WTaSe4 in Pmmn | DFT (LDA) (remark: doubtful) | density of states within about 0.4 eV of the Fermi level: 0.461 states/eV per atom
GeSi3O8 in Cmmm, neutral silicon vacancy (V_Si) (site 1 of 2), 24-atom cell | optB86b-vdW (remark: doubtful: the moment doesn't fit the electron count, so bands are partly filled on this k-mesh) | calculated widest gap near the Fermi level: 3.533 eV | calculated gap between filled and empty levels: 0.000 eV
YSc2InN4 in I-4m2, (100) surface, 9.3 Å film | RPBE | electron affinity: 2.2 eV
Al3Ga2Sb5 in Cm | DFT-PBEsol (remark: doubtful: it relaxed to a cell whose proportions differ from the given one's by over 8%) | volume: 29 Å³ per atom
NiCoGeSi in P2_1, (100) facet, 9.2 Å film | DFT-PBEsol | density of states within about 0.2 eV of the Fermi level: 0.630 states/eV per atom
β-Sn in I4_1/amd, (110) facet, 6.3 Å film | DFT-PBEsol | work function: 4.1 eV [lab value: Sn (I41/amd): work function 4.42 eV]
Fe8S4Te3Se, 2D slab | WC | density of states within about 0.4 eV of the Fermi level: 0.740 states/eV per atom
NbCrO4 in I-4m2, (100) facet, 7.7 Å film | DFT-r2SCAN | calculated band gap: 1.1 eV [lab value: bulk NbCrO4 (alloy, P42/mnm): band gap 2.39 eV (UV-vis diffuse reflectance)]
SbVSe4 in P2/m | PBE+D3(BJ) | energy of formation: -0.4 eV per atom
In2AsSb in P3m1, neutral indium on the arsenic site (In_As), 36-atom cell, from the pure elements | SevenNet-0 (machine-learned potential) | defect formation energy: 1.0 eV
Sc5InN6 in C2/m | SevenNet-0 (machine-learned potential) | volume: 12 Å³ per atom
TaN in P63/mmc, (10-10) surface, 7.5 Å film | DFT-PBEsol | density of states within about 0.2 eV of the Fermi level: 0.465 states/eV per atom